| crystal | space group | case | method | remark | result | measured |
|---|---|---|---|---|---|---|
| rock-salt NbC | Fm-3m | - | WC | - | density of states within about 0.2 eV of the Fermi level 0.362 states/eV per atom; mean Fermi velocity 8.119 10⁵ m/s; shear modulus (Hill average) 214.4 GPa; Young's modulus (Hill average) 525.1 GPa; elastic constant C11 706.7 GPa; elastic constant C12 123.4 GPa | shear modulus 188 GPa (B1, 300 K), Young's modulus 580 GPa, C11 620 GPa (rock salt, single crystal), C12 200 GPa (rock salt, single crystal) |
| fluorite-type PtAl2 | Fm-3m | - | r2SCAN | - | density of states within about 0.2 eV of the Fermi level 0.373 states/eV per atom; mean Fermi velocity 10.46 10⁵ m/s | - |
| TlBi | Pm-3m | at 1 GPa | r2SCAN | - | density of states within about 0.2 eV of the Fermi level 0.547 states/eV per atom; mean Fermi velocity 11.73 10⁵ m/s | - |
| Ni3Ag3Sn2 | P4mm, no. 99 | +3% shear deformation between [110] and [001] | r2SCAN | - | density of states within about 0.2 eV of the Fermi level 0.540 states/eV per atom | - |
| Sr2TiNbO6 | I4/m | +2% biaxial strain in the (001) plane | PBE | - | density of states within about 0.2 eV of the Fermi level 0.229 states/eV per atom; energy relative to the unstrained cell 9.118 meV/atom; mean in-plane stress, positive in tension 5.815 GPa | - |
| TiW3 | P2/m, no. 10 | uniaxial strain ∥ [001]: +1.5% | LDA | - | density of states within about 0.2 eV of the Fermi level 0.863 states/eV per atom; energy relative to the unstrained cell 2.595 meV/atom; uniaxial stress, positive in tension 3.721 GPa | - |
| RuNi2Cu | P-6m2, no. 187 | - | PBE | - | density of states within about 0.2 eV of the Fermi level 1.115 states/eV per atom; mean Fermi velocity 3.106 10⁵ m/s; Drude plasma energy (mean over directions) 5.754 eV; Drude plasma energy (in the basal plane) 5.875 eV; Drude plasma energy (along c) 5.504 eV; resistivity times mean free path, ρλ (mean over directions) 6.752 10⁻¹⁶ Ω m² | - |
| LaZn | Pm-3m, no. 221 | - | PBE | - | density of states within about 0.2 eV of the Fermi level 1.017 states/eV per atom; mean Fermi velocity 4.250 10⁵ m/s | - |
| B27 FeB | - | biaxial ε∥ = -2.4%, (100) plane | PBE | - | density of states within about 0.2 eV of the Fermi level 0.725 states/eV per atom; spin polarisation near the Fermi level -72.06 %; largest spin moment on one atom 1.246 μB; mean in-plane stress, positive in tension -11.34 GPa | unstrained FeB (Pnma): ordered moment 1.1 μB (for Fe, 4 K, magnetisation) |
| Fe2O3 | R-3c, no. 167 | biaxial ε∥ = +1%, (10-10) plane | PBEsol | - | density of states within about 0.2 eV of the Fermi level 0.720 states/eV per atom; spin polarisation near the Fermi level -96.81 %; largest spin moment on one atom 0.940 μB; energy relative to the unstrained cell 0.050 meV/atom; mean in-plane stress, positive in tension 2.271 GPa | unstrained Fe2O3 (α, R-3c): ordered moment 4.9 μB (for Fe) |
| WMo2C3 | P-6m2, no. 187 | - | optB88-vdW | - | density of states within about 0.2 eV of the Fermi level 0.200 states/eV per atom | - |
| TiTe | Fm-3m, no. 225 | - | PBE | not the ground state | density of states within about 0.2 eV of the Fermi level 1.788 states/eV per atom; spin polarisation near the Fermi level 64.95 %; largest spin moment on one atom 0.945 μB; energy relative to the NiAs type structure 275.5 meV/atom | - |
| Cu5NiSn2 | Amm2, no. 38 | biaxial ε∥ = -1%, (010) plane | MS2 | - | density of states within about 0.2 eV of the Fermi level 0.394 states/eV per atom | - |
| PtNiGeSi | Pmn2_1, no. 31 | uniaxial strain ∥ [010]: +3% | PBE | - | density of states within about 0.2 eV of the Fermi level 0.318 states/eV per atom; energy relative to the unstrained cell 3.998 meV/atom; uniaxial stress, positive in tension 2.926 GPa | - |
| CuS | Fm-3m, no. 225 | - | r2SCAN | - | density of states within about 0.2 eV of the Fermi level 0.504 states/eV per atom; mean Fermi velocity 7.846 10⁵ m/s | - |
| marcasite-type CuSe2 | - | biaxial ε∥ = +1.6%, (001) plane | r²SCAN+D3(BJ) | - | density of states within about 0.2 eV of the Fermi level 0.469 states/eV per atom | - |